Computed values

formula; space group; system; theory; remark; atomic volume [Å3/atom]; experiment
Ca2PbBr6; P-31m; -; vdW-DF3-opt2; -; 33.0; -
NbTa2Ti3Ge4; Amm2; (001) in-plane biaxial strain of -2%; PET-MAD-S 1.6 (machine-learned potential); -; 15.7; -
Pt10TiHf; C2/m; -; DFT (PBEsol); -; 15.2; -
M-gadolinium niobate; -; -; SevenNet-0 (machine-learned potential); -; 13.1; -
C15H26O3S; P1; at 1 GPa; rVV10; doubtful: the cell may not be fully relaxed; 7.6; C15H26O3S (P1) at ambient pressure: volume 8.56 Å³/atom (293 K, diffraction)
CaIn2Po4; I422; -; DFT (PBEsol); -; 34.8; -
Zn2Ba3Ge2; Immm; -; PET-MAD-S 1.6 (machine-learned potential); -; 30.9; -
WMoNbSSe5; Cm; (001) in-plane biaxial strain of +2.4%; rev-vdW-DF2; -; 21.1; -
Ag3SbO4; C2/c; -; DFT (PBEsol); -; 15.3; -
Pb6Pt2SrBa; Amm2; -; HSE06 hybrid DFT; -; 29.5; -
Al2Ni2PtCu; Amm2; +0.8% uniaxial strain parallel to [001]; r²SCAN+rVV10; -; 12.4; -
GaIn3AsSb3; R3m; (10-10) in-plane biaxial strain of -1.6%; BEEF-vdW; -; 33.2; -
Ni9CoMn2; P4/mmm; -; MACE-MPA-0 (machine-learned potential); -; 11.3; -
GaVMoC; P-3m1; -; r²SCAN+rVV10; -; 12.4; -
LiNbO3-type magnesium titanate; -; +1.5% uniaxial strain parallel to [1-100]; rigid-ion Morse (force field); -; 10.4; unstrained MgTiO3 (R-3): volume 10.25 Å³/atom (diffraction)
lead telluride; P63/mmc; -2% uniaxial strain parallel to [0001]; DFT (PBEsol); -; 33.9; unstrained PbTe (Fm-3m): volume 33.90 Å³/atom (diffraction)
PtZrSi; Pnma; +2.4% uniaxial strain parallel to [100]; DFT (PBEsol); -; 16.2; unstrained PtZrSi (Pnma): volume 16.17 Å³/atom (295 K, diffraction)
yttrium tantalate; Cmc21; -; DFT (PBEsol); -; 13.1; YTaO4 (P2/c): volume 12.25 Å³/atom (diffraction)
TiNbRh6Ga4; Cmmm; -; r2SCAN meta-GGA; -; 14.1; -
CrCuRb2Cl6; P-3m1; spin-parallel state; r2SCAN meta-GGA; -; 25.2; -
Ag2SbAlTe4; C2; -; HSE06 hybrid DFT; -; 34.1; -
Sb4S3Se2Te; P3m1; -1.5% uniaxial strain parallel to [1-100]; HSE06+D3; -; 26.8; -
PtZn2O4; Imma; 46% unlike-species pairs, Imma ordering; SevenNet-0 (machine-learned potential); -; 12.0; -
Al4CoTa2; Cm; -; HSE12s; -; 15.6; -
TiBaAs2O8; P-3; -; r2SCAN meta-GGA; -; 14.4; -
Zr2Hf2CN3; R-3m; -; PET-MAD-S 1.6 (machine-learned potential); -; 12.2; -
dicobalt boride; Fddd; spin-polarized, FM; r2SCAN meta-GGA; -; 8.6; Co2B (I4/mcm): volume 8.85 Å³/atom (diffraction)
TiAl2; I41/amd; at 15 GPa; DFT (PBEsol); -; 14.0; TiAl2 (Cmmm) at ambient pressure: volume 16.09 Å³/atom (diffraction)
CuYSTe; R-3m; -; PET-OMat-S (machine-learned potential); -; 23.8; -
Ga3NP2; P3m1; -; DFT (PBEsol); -; 17.1; -
PtCo6Ge4; P3m1; -; DFT (PBEsol); -; 12.8; -
Co5PtPd2; Cmmm; -; PET-OMat-S (machine-learned potential); -; 12.8; -